1. Ge2Ru5TiV2 [P4/mbm]: r2SCAN mean atomic volume 14.7 A^3/atom
2. GaLaSr [Cmcm]: PBE mean atomic volume 36.8 A^3/atom
3. Li2N3SiY [C2/m]: r2SCAN mean atomic volume 12.1 A^3/atom
4. NiPd3Te4 [I-42m]: r²SCAN+rVV10 mean atomic volume 22.1 A^3/atom
5. Cs2Li5Pt10 [Amm2]: PBE mean atomic volume 19.8 A^3/atom
6. CaInLuO4 [Imma]: r2SCAN mean atomic volume 14.6 A^3/atom
7. Ba2Cu3Er [P3m1]: PBEsol mean atomic volume 29.8 A^3/atom
8. AcGaGe [P-6m2]: r2SCAN mean atomic volume 25.5 A^3/atom
9. Ca2PbI6 [P-31m]: rev-vdW-DF2 mean atomic volume 40.9 A^3/atom
10. LaSiZr [I4/mmm]: r²SCAN+rVV10 mean atomic volume 25.3 A^3/atom
11. beta′-AgCd: r2SCAN mean atomic volume 18.7 A^3/atom; vs measured: volume 18.46 Å³/atom (diffraction)
12. Cu2LaLu [Fm-3m]: r2SCAN mean atomic volume 21.8 A^3/atom
13. OsRe [Pmma]: r2SCAN mean atomic volume 14.3 A^3/atom
14. Mn4Al11 [P-1]: r2SCAN mean atomic volume 14.2 A^3/atom; vs measured: volume 14.45 Å³/atom (diffraction)
15. F22Pb8Zn3 [P2_1/c]: r2SCAN mean atomic volume 14.8 A^3/atom
16. Br2K2OTl2 [I4/mmm]: rev-vdW-DF2 mean atomic volume 32.6 A^3/atom